C6H7BrO3 (P212121): theory against experiment

### Volume
| source | value | notes |
|---|---|---|
| r2SCAN+rVV10 | 9.65 Å³/atom | calculated |
| experiment | 10.18 Å³/atom | 200 K, diffraction |